Within evGW0@r²SCAN, YAuTe2 [R-3m] is found to have a theoretical smallest direct gap of 2.683 eV.
Within PBEsol+D3, zinc-blende cadmium(II) sulfide [F-43m] (applied [110]–[001] shear of +3%) is found to have a theoretical smallest direct gap of 0.836 eV. Experimentally, unstrained CdS (sphalerite, F-43m) has a band gap of 2.42 eV (298 K).
Within HSE06, InAl2AsSb2 [P3m1] (keeping the InGa2AsSb2 lattice) is found to have a theoretical smallest direct gap of 0.422 eV.
CsAlSi [P-6m2] (keeping the RbAlSi lattice) was studied in TASK, where its theoretical smallest direct gap equals 1.104 eV.
Within HSE06, Li3SbTe4 [I-42m] is found to have a theoretical smallest direct gap of 1.685 eV.
Within r2SCAN, Cs2SrCdBi2 [P-4m2] (keeping the Cs2SrMgBi2 lattice) is found to have a theoretical smallest direct gap of 0.602 eV.
LiRbTe [F-43m] was studied in RS-DDH, where its theoretical smallest direct gap equals 3.486 eV.
Within r2SCAN, SrCaF4 [I4_1/amd] is found to have a theoretical smallest direct gap of 7.748 eV.
Within LAK, InAl5As4P2 [P3m1] is found to have a theoretical smallest direct gap of 2.494 eV.
Within HSE06, In3PAs2 [Cmc2_1] is found to have a theoretical smallest direct gap of 0.784 eV. As measured, In3PAs2 (alloy, F-43m) has a band gap of 0.7 eV (0 K, transmission edge and photoluminescence).
YGaO2S [P4mm] was studied in LDA, where its theoretical smallest direct gap equals 1.657 eV.
Within LDA, CdPb3Se2STe [Cm] is found to have a theoretical smallest direct gap of 1.306 eV.
CaZn3O4 [P-4m2] was studied in r2SCAN, where its theoretical smallest direct gap equals 1.700 eV.
Within TPSS, Ca2LaNbO6 [I4/m] is found to have a theoretical smallest direct gap of 3.385 eV.
MgF2 [Pa-3] (at 8 GPa) was studied in HSE06, where its theoretical smallest direct gap equals 9.935 eV. Measurements on MgF2 (P42/mnm) at ambient pressure find a band gap of 12.4 eV (reflectance).
Within r2SCAN, Cd4MgS5 [I-4m2] is found to have a theoretical smallest direct gap of 1.889 eV.